DFT results

Li<sub>3</sub>NaCs<sub>4</sub>Se<sub>4</sub> (I-42m, No. 121) / r2SCAN / static k value: 9
wolframite-type magnesium molybdate (P2/c, No. 13), -3.6% biaxial strain in the (001) plane / r2SCAN+rVV10 / average volume per atom: 10 A^3/atom; vs measured: unstrained MgMoO4 (C2/m): volume = 13.23 Å³/atom (293 K, diffraction)
InZnCuTi (F-43m, No. 216) / MACE-MPA-0 (machine-learned potential) / ΔH<sub>f</sub>: 0.0 eV/atom
HfSH2 (R3m) / HSE06 / ΔH<sub>f</sub>: -1.0 eV/atom
chalcopyrite AlGaP<sub>2</sub> / PET-OMAD-S (machine-learned potential) / structural energy difference relative to the P-4m2 form: -0.03 meV per atom
Zn<sub>3</sub>BeSe<sub>3</sub>Te (R3m, No. 160) / GW (G₀W₀@r2SCAN) / calculated E<sub>g</sub> (direct): 2.097 eV
Co4AlIn2Ge (Pmmm) / PET-OMat-S (machine-learned potential) / transverse wave speed c<sub>T</sub> in a polycrystalline solid: 2.478 km s⁻¹ / Debye temperature from elastic wave velocities: 345.5 K
Ni<sub>2</sub>CoScB<sub>2</sub> (Cccm, No. 66) / MACE-MPA-0 (machine-learned potential) / average volume per atom: 10 A^3/atom
Ir<sub>3</sub>Mg (Imm2, No. 44) / r2SCAN / ΔH<sub>f</sub>: -0.3 eV/atom
NaCsH<sub>2</sub>I<sub>4</sub> (I422, No. 97) / HSE06 / lowest optical phonon frequency at Γ (imaginary shown as negative): -72.80 cm⁻¹
CaLaIr (P3m1) / PBEsol / ΔH<sub>f</sub>: -0.3 eV/atom
In<sub>4</sub>NAs<sub>2</sub>Sb (R3m, No. 160) / MS-PBEl / electronic density of states near the Fermi level (within about 0.2 eV): 0.104 states/eV per atom
zirconium tungstate (P-3m1, No. 164) / HSE06+D3 / calculated E<sub>g</sub>: 5.0 eV; vs measured: ZrW2O8 (P213): band gap = 4.0 eV
zinc tungstate (P2/c, No. 13), +2% uniaxial strain along [010] / r2SCAN+SOC / strain energy E<sub>s</sub>: 1.885 meV per atom / uniaxial stress (+ tensile, − compressive): 2.703 GPa
GaHg<sub>2</sub>CuS<sub>4</sub> (I-42m, No. 121) / PET-OMat-S (machine-learned potential) (remark: without LO-TO splitting) / top zone-centre optical mode: 299 cm⁻¹
Zn<sub>3</sub>Cd<sub>4</sub>S<sub>5</sub>Te<sub>2</sub> (R3m, No. 160), +1% biaxial strain in the (0001) plane / r2SCAN / average volume per atom: 26 A^3/atom
Ag<sub>6</sub>N<sub>2</sub>O<sub>6</sub>SeS (R3, No. 146) / r2SCAN / ΔH<sub>f</sub>: -0.3 eV/atom
AlInSb<sub>2</sub> (R3m, No. 160) / PBEsol on HSE06 bands with spin–orbit coupling (remark: doubtful) / direction-averaged hole drift mobility at room temperature: 869.0 cm²/(V s) / mobility of holes parallel to the basal plane at room temperature: 1161 cm²/(V s) / hole mobility along the c axis at room temperature: 285.1 cm²/(V s); vs measured: Al0.5In0.5Sb (alloy, F-43m): hole mobility = 80 cm²/(V s) (298 K); In0.5Al0.5Sb (alloy, F-43m): hole mobility = 80 cm²/(V s) (298 K, p-type)
Ga<sub>4</sub>ZnCaO<sub>8</sub> (F-43m, No. 216) / r2SCAN / average volume per atom: 11 A^3/atom
MgScAu2 (P63/mmc) / HSE12 / electronic density of states near the Fermi level (within about 0.2 eV): 0.452 states/eV per atom
AuIn<sub>3</sub>P<sub>4</sub> (I-42m, No. 121) / r2SCAN / calculated E<sub>g</sub>: 0.0 eV
ZrNi2Si2 (I4/mmm), -1.2% biaxial strain in the (001) plane / r2SCAN / average volume per atom: 13 A^3/atom; vs measured: unstrained ZrNi2Si2 (I4/mmm): volume = 13.61 Å³/atom (diffraction)
Cs2BaCd2O4 (C2/m) / HSE06 / ΔH<sub>f</sub>: -1.4 eV/atom
NbTaGa<sub>2</sub>O<sub>8</sub> (Cm, No. 8) / SevenNet-l3i5+D3(BJ) (machine-learned potential) / ΔH<sub>f</sub>: -2.4 eV/atom